FrRb2TaO4 (I-42m) by DFT (PBEsol) => lowest zone-center optical phonon frequency (negative if imaginary) -33.89 cm⁻¹, average high-frequency dielectric constant 2.917, directionally averaged long-wavelength refractive index 1.708, ne − no -0.005
orthorhombic SnCu (Cmcm) by DFT (r2SCAN) => room-temperature resistivity 8.4 μΩ cm
monoclinic PdSiS3 (C2/m), -0.75% uniaxial strain along [010] by DFT (LDA) => calculated lowest direct band-gap energy E_dir 1.308 eV
Hf2Ta3Pt (R-3m) by rev-vdW-DF2 => volume per atom 19.1 A^3/atom
cubic Pd7Cd (Fm-3m), +2.4% uniaxial strain along [110] by GFN1-xTB (tight binding) => strain energy 1.109 meV per atom, uniaxial stress (+ tensile, − compressive) 1.022 GPa
tetragonal LiBeP (P4/nmm), +0.75% uniaxial strain along [001] by HSE06@PBE => calculated band gap 1.85 eV
rhombohedral KNa2BiBr6 (R3) by MACE-MPA-0 (machine-learned potential) => GH 5.59 GPa, VRH-averaged elastic modulus E 14.85 GPa, C11 22.38 GPa, C12 11.53 GPa, C13 10.78 GPa, C33 19.18 GPa
Al3BN2P2 (Cm) by SG4 (remark: doubtful: the gap is so narrow that the bands may be inverted) => electron effective mass m* 0.36 m_e
tetragonal ScCo2BSi (I4mm) by TM => E_f -0.73 eV atom⁻¹
rhombohedral CdZn4S5 (R3m), +5.4% shear strain between [0001] and [11-20] by Stillinger-Weber (force field) => strain energy 4.944 meV per atom, shear stress σs 1.485 GPa
orthorhombic InGa5PBi5 (Pmm2) by DFT (r2SCAN) (remark: without LO-TO splitting) => highest-frequency Γ mode without LO–TO splitting 282 cm⁻¹
BaPtZn (P63/mmc), +2% uniaxial strain along [11-20] by hybrid DFT (HSE06) => calculated band gap 0.00 eV
trigonal GaBNSb (P3m1), +3.6% biaxial strain in the (0001) plane, other dimensions held by DFT (r2SCAN) => strain energy 32.38 meV per atom, avg. in-plane stress (+ = tension) 8.657 GPa
orthorhombic Ta5NbN10 (Amm2) by DFT (r2SCAN) => static k value 46.6
In2GaAlAs4 (P3m1) by DFT (PBEsol) => volume per atom 25.4 A^3/atom
hexagonal SrHSBr (P63mc) by vdW-DF3-opt2 => calculated lowest direct band-gap energy E_dir 3.804 eV
Rh3In (Pm-3m), on the lattice of Pt3In by SG4 (remark: without LO-TO splitting) => highest-frequency Γ mode without LO–TO splitting 191 cm⁻¹
rhombohedral Ni5AuSn6 (R-3) by r2SCAN+rVV10 => E_f -0.22 eV atom⁻¹
orthorhombic SnO2 (Pmn21) by DD-RSH-CAM+SOC => calculated band gap 3.41 eV [expt.: SnO2 (phase not stated): band gap = 3.5 eV (before swift heavy ion irradiation)]
L10 PtMn, +0.8% uniaxial strain along [001] by DFT (r2SCAN) (remark: doubtful: the run may have ended in a false, metastable or unconverged electronic or spin state) => electronic density of states near the Fermi level (within about 0.4 eV) 0.344 states/eV per atom, highest Gamma-point phonon wavenumber of the calculated cell 219.2 cm⁻¹, highest spin magnetic moment among all atomic sites 4.109 μB [expt.: unstrained PtMn (P4/mmm): ordered moment = 4.3 μB (powder, for Mn, 295 K, neutron diffraction)]
monoclinic RbNaAg2Se2Te4 (C2) by DFT (r2SCAN) => E_f -0.38 eV atom⁻¹
monoclinic CaFeOTe (P21/m) by DFT (r2SCAN) => net magnetization 0.00 μB per atom
K2LaYO4 (P2/m) by DFT (PBEsol) => volume per atom 17.0 A^3/atom
hexagonal Hg3SeTe2 (P63mc) by PET-MAD-S 1.6 (machine-learned potential) => volume per atom 33.6 A^3/atom
AuAlS2 (P3m1) by DFT (r2SCAN) => calculated band gap 1.57 eV
TiO (P-62m), +3% biaxial strain in the (0001) plane by DFT (r2SCAN) => volume per atom 10.7 A^3/atom [expt.: unstrained TiO (Fm-3m): volume = 9.89 Å³/atom (diffraction)]
WMo2O8 (P-3m1), +1.5% biaxial strain in the (0001) plane by rVV10 => electronic density of states near the Fermi level (within about 0.4 eV) 0.313 states/eV per atom, strain energy 2.909 meV per atom, avg. in-plane stress (+ = tension) 1.999 GPa
monoclinic CsK2Na2H5 (C2/m) by hybrid DFT (HSE06) => calculated lowest direct band-gap energy E_dir 3.741 eV
orthorhombic NbTaV (Imma), +4.5% shear strain between [100] and [001] by hybrid DFT (HSE06) => calculated band gap 0.00 eV
orthorhombic Ag2CdSnS2Se2 (Fmm2) by r2SCANh => calculated lowest direct band-gap energy E_dir 0.920 eV
tetragonal SrRhNiGa2 (I-4m2) by DFT (PBEsol) => C33 105.5 GPa, C44 46.48 GPa, direction-averaged ωp 4.196 eV, Drude plasma frequency for light polarized in the basal plane 3.700 eV, Drude plasma frequency for light polarized along c 5.045 eV, orientationally averaged ρλ figure of merit 18.01 10⁻¹⁶ Ω m²
MgZn2S3 (Pmn21) by DFT (r2SCAN) => lowest zone-center optical phonon frequency (negative if imaginary) 57.24 cm⁻¹, mean κ_lat (T = 300 K) 14.89 W/m-K, directionally averaged lattice thermal conductivity at 300 K without isotope scattering 15.51 W/m-K